LDA predicts that rock-salt CdTe [Fm-3m] has a C44 of 17.13 GPa, a Poisson's ratio (Hill) of 0.326, a longitudinal sound velocity vl (polycrystalline) of 3.537 km s⁻¹, a polycrystalline shear wave velocity of 1.796 km s⁻¹ and an elastic Debye temperature θD of 200.7 K. Measurements on CdTe (F-43m) find a Poisson's ratio of 0.4 and a Debye temperature of 160 K (calorimetric, limit T to 0 K). Measurements on CdTe (zincblende, F-43m) find a longitudinal speed of sound of 3.35 km/s and a transverse speed of sound of 1.7 km/s (300 K).
Stillinger-Weber (force field) predicts that rhombohedral Cd₆SSe₅ [R3] has a C44 of 30.34 GPa, a Poisson's ratio (Hill) of 0.250, a longitudinal sound velocity vl (polycrystalline) of 4.190 km s⁻¹, a polycrystalline shear wave velocity of 2.418 km s⁻¹ and an elastic Debye temperature θD of 265.8 K.
PET-OMat-S (machine-learned potential) predicts that rhombohedral TiSiC₂ [R3m] has a C44 of 30.06 GPa and a Poisson's ratio (Hill) of 0.329.
MACE-MPA-0 (machine-learned potential) gives rhombohedral Ga₆AlP₄As₃ [R3m] a C44 of 36.16 GPa.
PET-OMAD-S (machine-learned potential) predicts that trigonal In₃PAs₂ [P3m1] has a C44 of 23.18 GPa, a Poisson's ratio (Hill) of 0.292, a Vickers hardness predicted by an empirical model of 4.072 GPa, a longitudinal sound velocity vl (polycrystalline) of 4.149 km s⁻¹, a polycrystalline shear wave velocity of 2.249 km s⁻¹ and an elastic Debye temperature θD of 248.2 K.
PET-OMAD-S (machine-learned potential) predicts that tetragonal Sn₂CGe [P4̄m2] has a C44 of 40.72 GPa.
PBE predicts that WZ indium arsenide (remark: doubtful) has a C44 of 20.62 GPa, a Poisson's ratio (Hill) of 0.288, a Vickers hardness predicted by an empirical model of 3.665 GPa, a longitudinal sound velocity vl (polycrystalline) of 3.903 km s⁻¹, a polycrystalline shear wave velocity of 2.131 km s⁻¹ and an elastic Debye temperature θD of 229.1 K. When InAs (F-43m) is measured, the Poisson's ratio is 0.28 (polycrystal), the longitudinal speed of sound is 4.2 km/s and the transverse speed of sound is 2.35 km/s. When InAs (sphalerite, F-43m) is measured, the Vickers hardness is 3.3 GPa and the Debye temperature is 249 K (0 K).
CHGNet 0.3.0 (machine-learned potential) gives Ga2O3 [P-3m1] (remark: doubtful: it relaxed to a cell whose proportions differ from the given one's by over 8%) a C44 of 2.42 GPa, a Poisson's ratio (Hill) of 0.378, a longitudinal sound velocity vl (polycrystalline) of 3.506 km s⁻¹, a polycrystalline shear wave velocity of 1.551 km s⁻¹ and an elastic Debye temperature θD of 223.0 K. Measurements on Ga2O3 (C2/m) find a Debye temperature of 738 K. Measurements on Ga2O3 (β, C2/m) find a Poisson's ratio of 0.295 (298 K, Voigt average of measured single-crystal stiffnesses).
PBE gives cubic CoHf₂ [Fm3̄m] a C44 of 7.62 GPa and a Poisson's ratio (Hill) of 0.410.
LDA predicts that rhombohedral ordered InTe₀.₅Se₀.₅ [R3m] (remark: doubtful) has a C44 of 9.83 GPa and a Poisson's ratio (Hill) of 0.282.
SevenNet-0 (machine-learned potential) predicts that BeCd3Se2Te2 [P3m1] (remark: doubtful: the cell is unstable against strain in DFT) has a C44 of 9.79 GPa, a Poisson's ratio (Hill) of 0.400, a longitudinal sound velocity vl (polycrystalline) of 3.070 km s⁻¹, a polycrystalline shear wave velocity of 1.254 km s⁻¹ and an elastic Debye temperature θD of 136.8 K.
SevenNet-0 (machine-learned potential) gives rhombohedral ZrSn₃S₇Te [R3m] a C44 of 12.00 GPa, a Poisson's ratio (Hill) of 0.296, a longitudinal sound velocity vl (polycrystalline) of 3.292 km s⁻¹, a polycrystalline shear wave velocity of 1.772 km s⁻¹ and an elastic Debye temperature θD of 200.8 K.
MACE-MPA-0 (machine-learned potential) predicts that Al6N3P2As [P3m1] has a C44 of 44.50 GPa, a Poisson's ratio (Hill) of 0.328, a longitudinal sound velocity vl (polycrystalline) of 7.507 km s⁻¹, a polycrystalline shear wave velocity of 3.796 km s⁻¹ and an elastic Debye temperature θD of 508.4 K.
PET-OMat-S (machine-learned potential) gives rhombohedral Zr₅C₂N₃ [R3̄m] a C44 of 155.3 GPa, a Poisson's ratio (Hill) of 0.240, a longitudinal sound velocity vl (polycrystalline) of 7.806 km s⁻¹, a polycrystalline shear wave velocity of 4.565 km s⁻¹ and an elastic Debye temperature θD of 649.0 K.
CHGNet 0.3.0 (machine-learned potential) predicts that hcp gold has a C44 of 5.02 GPa, a Poisson's ratio (Hill) of 0.469, a longitudinal sound velocity vl (polycrystalline) of 2.571 km s⁻¹, a polycrystalline shear wave velocity of 0.622 km s⁻¹ and an elastic Debye temperature θD of 80.48 K. In the lab, Au (Fm-3m) shows a Poisson's ratio of 0.44 (annealed), a transverse speed of sound of 1.2 km/s (approximate) and a Debye temperature of 175 K (Bloch-Grüneisen fit to resistivity). In the lab, Au (fcc, Fm-3m) shows a longitudinal speed of sound of 3281 m/s (293 K).
r2SCAN gives RuAl2 [I4/mmm] a C44 of 182.9 GPa, a Poisson's ratio (Hill) of 0.203, a longitudinal sound velocity vl (polycrystalline) of 7.659 km s⁻¹, a polycrystalline shear wave velocity of 4.676 km s⁻¹ and an elastic Debye temperature θD of 642.5 K. As measured, RuAl2 (orthorhombic TiSi2 type, Fddd) has a Debye temperature of 520 K (ceramic, from elastic constants, ultrasonic pulse echo).
MACE-MPA-0 (machine-learned potential) predicts that trigonal Ga₃P₂As [P3m1] has a C44 of 37.26 GPa.
SevenNet-0+D3(BJ) (machine-learned potential) predicts that trigonal H₂CdO₂ [P3̄m1] has a C44 of 13.81 GPa.
PET-OMAD-S (machine-learned potential) predicts that tetragonal ordered GaP₀.₈As₀.₂ [I4̄m2] has a C44 of 57.01 GPa, a Poisson's ratio (Hill) of 0.257, a Vickers hardness predicted by an empirical model of 6.584 GPa, a longitudinal sound velocity vl (polycrystalline) of 5.495 km s⁻¹, a polycrystalline shear wave velocity of 3.143 km s⁻¹ and an elastic Debye temperature θD of 379.3 K.
PET-OMAD-S (machine-learned potential) predicts that tetragonal TiAlC₂ [P4/mmm] has a C44 of 45.47 GPa, a Poisson's ratio (Hill) of 0.353, a longitudinal sound velocity vl (polycrystalline) of 9.362 km s⁻¹, a polycrystalline shear wave velocity of 4.462 km s⁻¹ and an elastic Debye temperature θD of 697.5 K.
SevenNet-l3i5+D3(BJ) (machine-learned potential) predicts that rhombohedral GaAl₅N₆ [R3] has a C44 of 104.2 GPa, a Poisson's ratio (Hill) of 0.264, a Vickers hardness predicted by an empirical model of 16.94 GPa, a longitudinal sound velocity vl (polycrystalline) of 9.621 km s⁻¹, a polycrystalline shear wave velocity of 5.450 km s⁻¹ and an elastic Debye temperature θD of 822.0 K.
r2SCAN predicts that cubic NiCd₃ [Pm3̄m] has a C44 of 44.35 GPa, a Poisson's ratio (Hill) of 0.359, a longitudinal sound velocity vl (polycrystalline) of 3.733 km s⁻¹, a polycrystalline shear wave velocity of 1.751 km s⁻¹ and an elastic Debye temperature θD of 225.9 K.
SevenNet-0 (machine-learned potential) gives rhombohedral RuCo₂NiSi₈ [R3m] a C44 of 13.94 GPa, a Poisson's ratio (Hill) of 0.458, a longitudinal sound velocity vl (polycrystalline) of 5.796 km s⁻¹, a polycrystalline shear wave velocity of 1.608 km s⁻¹ and an elastic Debye temperature θD of 229.1 K.
PET-MAD-S 1.6 (machine-learned potential) predicts that W3MoSe12 [P4/mmm] has a C44 of 8.94 GPa.
EAM (force field) gives trigonal TiCoAl₂ [P3m1] (remark: doubtful: it relaxed to a cell whose proportions differ from the given one's by over 8%) a C44 of 24.82 GPa, a Poisson's ratio (Hill) of 0.333, a longitudinal sound velocity vl (polycrystalline) of 5.593 km s⁻¹, a polycrystalline shear wave velocity of 2.801 km s⁻¹ and an elastic Debye temperature θD of 374.3 K.
PBE predicts that fcc ruthenium has a C44 of 250.7 GPa, a Poisson's ratio (Hill) of 0.245, a longitudinal sound velocity vl (polycrystalline) of 6.844 km s⁻¹, a polycrystalline shear wave velocity of 3.979 km s⁻¹ and an elastic Debye temperature θD of 547.2 K. As measured, Ru (A3, P63/mmc) has a Debye temperature of 580 K. As measured, Ru (P63/mmc) has a longitudinal speed of sound of 6530 m/s and a transverse speed of sound of 3668 m/s, or 3.668 km/s (polycrystal, 293 K). As measured, Ru (hcp, P63/mmc) has a Poisson's ratio of 0.25.
SevenNet-0 (machine-learned potential) gives Al4HfZrC5 [R3m] a C44 of 94.47 GPa, a Poisson's ratio (Hill) of 0.248, a longitudinal sound velocity vl (polycrystalline) of 7.481 km s⁻¹, a polycrystalline shear wave velocity of 4.330 km s⁻¹ and an elastic Debye temperature θD of 624.1 K.
PBEsol+D3(BJ) predicts that rhombohedral cesium germanium bromide [R3m] (remark: doubtful: this method may have relaxed the cell to another structure than the given one) has a C44 of 22.99 GPa, a Poisson's ratio (Hill) of 0.263, a longitudinal sound velocity vl (polycrystalline) of 3.328 km s⁻¹, a polycrystalline shear wave velocity of 1.888 km s⁻¹ and an elastic Debye temperature θD of 198.4 K.
PET-OMAD-S (machine-learned potential) predicts that rhombohedral HfTaC₂ [R3m] has a C44 of 54.62 GPa, a Poisson's ratio (Hill) of 0.356, a longitudinal sound velocity vl (polycrystalline) of 4.984 km s⁻¹, a polycrystalline shear wave velocity of 2.355 km s⁻¹ and an elastic Debye temperature θD of 322.4 K.
RPBE gives PtSi [Pm-3m] (on the lattice of CoSi) a C44 of 213.8 GPa and a Poisson's ratio (Hill) of 0.447.
PET-OMAD-S (machine-learned potential) predicts that hexagonal Pb₃Si₃N₈ [P6̄] has a C44 of 49.02 GPa, a Poisson's ratio (Hill) of 0.267, a longitudinal sound velocity vl (polycrystalline) of 5.253 km s⁻¹, a polycrystalline shear wave velocity of 2.962 km s⁻¹ and an elastic Debye temperature θD of 410.7 K.
Stillinger-Weber (force field) gives trigonal ZnHgSeTe [P3m1] a C44 of 20.18 GPa, a Poisson's ratio (Hill) of 0.328, a longitudinal sound velocity vl (polycrystalline) of 3.414 km s⁻¹, a polycrystalline shear wave velocity of 1.726 km s⁻¹ and an elastic Debye temperature θD of 189.3 K.